First-principles data

AlCu2GaRh2Ru2 (P4mm, No. 99) by DFT-HSE06 => calculated VBM–CBM gap 0.00 eV
Ti8MnWCo2 (C2/m), +4.5% shear strain between [100] and [010] by DFT-r2SCAN => calculated VBM–CBM gap 0.00 eV
P3Ti7 (P63mc, No. 186), lattice parameters set to Sc7P3 values by HSEsol => calculated VBM–CBM gap 0.00 eV
C20H14N2O8 (P-1, No. 2), under an applied pressure of 2 GPa by r2SCAN+D3(BJ) => calculated VBM–CBM gap 1.39 eV
2H-AgAlO2 by DFT-HSE06 => calculated VBM–CBM gap 2.92 eV [experiment: AgAlO2 (Pna21): band gap = 2.83 eV]
Ge2Hf3 (P4/mbm, No. 127), -3.6% (001) biaxial strain by HSEsol+SOC => calculated VBM–CBM gap 0.00 eV [experiment: unstrained Ge2Hf3 (P4/mbm): band gap = 0 eV (metallic, no gap)]
ClCsGeO6 (P312, No. 149), +0.8% strain applied along the [11-20] axis by DFT-HSE06 => calculated VBM–CBM gap 4.16 eV
Na2AuCoO4 (Pm), at 6 GPa by vdW-DF-C09 => calculated VBM–CBM gap 0.47 eV
O8TiZr3 (I-42m, No. 121), +1.6% (001) biaxial strain by revM06 => calculated VBM–CBM gap 7.23 eV
GaInNa2Te4 (Amm2, No. 38) by LAK => calculated VBM–CBM gap 0.77 eV
Br3CF (Pnma, No. 62), under an applied pressure of 4.5 GPa by HSE06+D3(BJ) => calculated VBM–CBM gap 4.64 eV
Co4NbPt (F-43m, No. 216), +1.5% (001) biaxial strain by DFT-r2SCAN => calculated VBM–CBM gap 0.00 eV
AsIr2Pd2Sb (P4mm, No. 99) by DFT-HSE06 => calculated VBM–CBM gap 0.00 eV
AgAsNa2S3Se (Cm, No. 8) by DFT-HSE06 => calculated VBM–CBM gap 1.80 eV
In2O6PbZr (R3, No. 146), lattice parameters set to Sc2PbZrO6 values by DFT-HSE06 => calculated VBM–CBM gap 3.82 eV
AlAu3O6 (C2/m, No. 12), -0.5% strain applied along the [010] axis by DFT-PBEsol => calculated VBM–CBM gap 0.96 eV
CrMo2O8 (P-3m1, No. 164) by PBEsol+DMFT => calculated VBM–CBM gap 0.00 eV
AlPbZnZr (Pmmm, No. 47) by DFT (LDA) => calculated VBM–CBM gap 0.00 eV
Al2B2Cr3 (Cmmm, No. 65) by MVS (remark: not the ground state) => calculated VBM–CBM gap 0.00 eV
Cd6S2SeTe3 (Cm, No. 8), (001) biaxial strain, ε_∥ = +2%, ε_⊥ = 0 by DFT-HSE06 => calculated VBM–CBM gap 1.20 eV
MgSn2Cl6 (C2/m) by TASK => calculated VBM–CBM gap 4.30 eV
Ni3Se2 (Cmcm, No. 63), lattice parameters set to Ni3Te2 values by PBEsol+DMFT => calculated VBM–CBM gap 0.00 eV
Se4V2Zn (C2/m, No. 12), +1% (001) biaxial strain by DFT (LDA) => calculated VBM–CBM gap 0.00 eV
Ge2S3Se (Cm, No. 8) by CAM-B3LYP => calculated VBM–CBM gap 5.49 eV
C14H14N4O6 (P-1) by r2SCAN+D3(BJ) => calculated VBM–CBM gap 2.23 eV
Ba2SrZr2PbO9 (P-3m1) by GW (G0W0@r2SCAN) => calculated VBM–CBM gap 4.55 eV
AsCuPZr2 (P3m1, No. 156), under an applied pressure of 5 GPa by DFT-HSE06 => calculated VBM–CBM gap 0.00 eV
Mg7S2Se2Te3 (R3m, No. 160) by DFT-r2SCAN => calculated VBM–CBM gap 2.08 eV
Al5B2GaN8 (P3m1, No. 156) by DFT-HSE06 => calculated VBM–CBM gap 4.81 eV
In4Ni3PtSr4 (Pm, No. 6) by optPBE-vdW => calculated VBM–CBM gap 0.00 eV
In2Ga5P6Sb (R3m) by evGW0@r2SCAN => calculated VBM–CBM gap 0.97 eV
monoclinic ZrO2 (P21/c), +3% shear strain between [010] and [100] by evGW@r2SCAN => calculated VBM–CBM gap 5.87 eV [experiment: unstrained ZrO2 (P21/c): band gap = 5.5 eV]